{"compound": "CrTaO₄ (chromium tantalate)", "space_group": "P-42₁m, tetragonal", "method": "DFT (r2SCAN)", "volumetric mass density [g/cc]": 7.57, "ΔE vs. competing phases [meV per atom]": -23, "cohesive energy [eV atom⁻¹]": 6.64}
{"compound": "PbB4O7", "space_group": "Pmn21", "method": "DFT (r2SCAN)", "V/N [A^3/atom]": 8.6, "experiment": "volume = 8.58 Å³/atom (293 K, diffraction)"}
{"compound": "Ba₃FeMo₂O₁₂", "space_group": "C2/c, monoclinic", "method": "r²SCAN+U", "heat of formation [eV atom⁻¹]": -2.33}
{"compound": "RbDyO₂", "space_group": "P6₃/mmc, hexagonal", "method": "hybrid DFT (HSE06)", "remark": "4f levels left out", "theoretical direct band gap [eV]": 5.28, "theoretical band gap with SOC [eV]": 5.23}
{"compound": "GaAlC₂H₆Te₂", "space_group": "P2, monoclinic", "method": "DFT (r2SCAN)", "heat of formation [eV atom⁻¹]": -0.30}
{"compound": "Sc3TiC2", "space_group": "R-3m", "method": "DFT (r2SCAN)", "K_0 [GPa]": 99}
{"compound": "Ba₃Si₄Te", "space_group": "I4/mcm, tetragonal", "method": "DFT (r2SCAN)", "volumetric mass density [g/cc]": 4.08, "ΔE vs. competing phases [meV per atom]": 52, "cohesive energy [eV atom⁻¹]": 4.20}
{"compound": "Ni₂RhSi₆", "space_group": "Immm, orthorhombic", "method": "DFT (r2SCAN)", "volumetric mass density [g/cc]": 5.28, "ΔE vs. competing phases [meV per atom]": -10, "cohesive energy [eV atom⁻¹]": 5.19, "density of states at the Fermi energy [per eV per atom]": 0.12}